Simulation summary

r2SCAN run on Na2MoBr6 [R-3], -1.5% uniaxial strain along [11-20] finished: net magnetic moment = 0.22 μB/atom
PBEsol run on RuSeF [P3m1], on the lattice of RuSF (remark: doubtful: the run may have ended in a false, metastable or unconverged electronic or spin state) finished: net magnetic moment = 0.00 μB/atom
LDA run on Ba2RuInO6 [Fm-3m], +1% biaxial strain in the (111) plane (remark: not the ground state) finished: net magnetic moment = 0.30 μB/atom
HLE17 run on B2 CoFe finished: net magnetic moment = 2.33 μB/atom; vs experimental value: saturation moment per atom = 2.42 μB (magnetization)
r2SCAN+SOC run on Cu2Co2PtNi [No. 123] finished: net magnetic moment = 0.73 μB/atom
r2SCAN+SOC run on Mn5Al [P4/mmm] (remark: doubtful: the run may have ended in a false, metastable or unconverged electronic or spin state) finished: net magnetic moment = 2.85 μB/atom
BEEF-vdW run on Li3EuBi2S6 [No. 12] finished: net magnetic moment = 0.51 μB/atom
SOGGA run on ZrCo2Sb2 [No. 139] finished: net magnetic moment = 0.21 μB/atom
r2SCAN+rVV10 run on Lu2CoNi3 [R-3m] finished: net magnetic moment = 0.32 μB/atom
HSE12s run on Gd3YO [No. 221], at 0.5 GPa finished: net magnetic moment = 4.95 μB/atom
PBEsol+SOC run on Ti2Co3Al [No. 123] finished: net magnetic moment = 0.30 μB/atom
BLYP run on Fe3CoSn8 [No. 89] (remark: not the ground state) finished: net magnetic moment = 0.47 μB/atom
mTASK run on Ce2O2S [P-3m1] finished: net magnetic moment = 0.40 μB/atom
HSE06 run on TiN [No. 187] finished: net magnetic moment = 0.47 μB/atom
LDA run on Co2Si [No. 225], +1% biaxial strain in the (001) plane (remark: doubtful) finished: net magnetic moment = 0.13 μB/atom
AM05 run on TiVSn2O8 [No. 71] finished: net magnetic moment = 0.08 μB/atom
HSE06 run on NbTaCo [Imma], on the lattice of NbTaV finished: net magnetic moment = 0.58 μB/atom
r2SCAN run on Mn4Rh4BiSb3 [P-43m] finished: net magnetic moment = 1.24 μB/atom
PBEsol run on Rh5Co [P4/mmm], at 6 GPa finished: net magnetic moment = 0.00 μB/atom
PBEsol+SOC run on RuAgBi2O6 [No. 146] finished: net magnetic moment = 0.05 μB/atom
HSE06 run on PdNi [No. 221] finished: net magnetic moment = 0.64 μB/atom
vdW-DF2 run on orthorhombic CuGeO3, +1% biaxial strain in the (001) plane, other dimensions held (remark: not the ground state) finished: net magnetic moment = 0.00 μB/atom
HSE06 run on MnSi2 [No. 123] finished: net magnetic moment = 0.30 μB/atom
mBJ run on LaMnSbO6 [No. 149] finished: net magnetic moment = 0.33 μB/atom
LDA run on VWSe2Te2 [No. 156] finished: net magnetic moment = 0.13 μB/atom
r2SCAN run on Sr2IrRuFe2Si4 [No. 21] finished: net magnetic moment = 0.29 μB/atom
HISS run on MnCo3Ni [No. 8] (remark: doubtful: the cell isn't fully relaxed) finished: net magnetic moment = 2.20 μB/atom
PBEsol run on TiFe2Co2Au [No. 44], -1% biaxial strain in the (001) plane (remark: doubtful) finished: net magnetic moment = 0.98 μB/atom
PBEsol+SOC run on MnCN2 [No. 166] finished: net magnetic moment = 0.00 μB/atom
HISS run on full-Heusler Co2MnGa, +4.5% uniaxial strain along [111] finished: net magnetic moment = 1.96 μB/atom; vs experimental value: unstrained Co2MnGa (L21 full Heusler, Fm-3m): saturation moment per atom = 1 μB (single crystal, SQUID magnetometry)
HISS run on Y3MoO6 [No. 148] finished: net magnetic moment = 0.30 μB/atom
sX-LDA run on alpha-O, at 3 GPa finished: net magnetic moment = 1.00 μB/atom